Formula, Space group, System, Theory, Remark, Result, experiment
orthorhombic perovskite CaZrO3, -, +1.6% isotropic strain within the (010) plane, DFT (r2SCAN), -, "energy relative to the unstrained cell 6.826 meV/atom; mean in-plane stress, positive in tension 5.417 GPa", -
tetragonal ZrPd5Ga intermetallic, P4/mmm, -, hybrid DFT (HSE06), -, volume 16.1 Å³/atom, -
Ge3Si3C2, Pmm2, -3.6% uniaxial strain along [001], SCAN, -, median energy of the optical transitions 4.572 eV, -
orthorhombic SnSiGe2, Pmm2, -, MACE-MPA-0 (machine-learned potential), -, bulk modulus 63 GPa, -
monoclinic BaSnO3 (barium tin oxide), P2_1/m, -, DFT-PBEsol, -, calculated smallest direct gap 2.758 eV, "BaSnO3 (cubic perovskite, Pm-3m): smallest direct gap = 3.57 eV (single crystal, 300 K, STEM-EELS)"
tetragonal Pd5Cu3 intermetallic, I4mm, fixed Ag5Cu3 cell, DFT-PBEsol, doubtful, transverse speed of sound in a polycrystal 1.984 km/s; elastic Debye temperature 270.6 K, -
Ag4WO5, I4/m, -1% biaxial strain in the (001) plane, GAM, -, volume 15.3 Å³/atom, -
ZrCo7, P-6m2, -, DFT-PBEsol, -, lowest optical phonon at the zone centre (negative if imaginary) 99.57 cm⁻¹, -
hexagonal Ag3C (silver carbide), P6_322, -, rSCAN, -, density of states within about 0.2 eV of the Fermi level 0.623 states/eV per atom, -
BiVCl6, R-3, -2% uniaxial strain along [0001], PBEsol+DMFT, -, largest lasting moment of a d shell in the paramagnet 2.013 μB; largest instantaneous moment of a d shell 2.241 μB, -
Mo2S3Se, R3m, -, vdW-DF3-opt2, -, volume 18.3 Å³/atom, -
cubic Ca2Rh intermetallic, Fm-3m, -, optB88-vdW, -, density of states within about 0.2 eV of the Fermi level 0.769 states/eV per atom; mean Fermi velocity 4.005 10⁵ m/s, -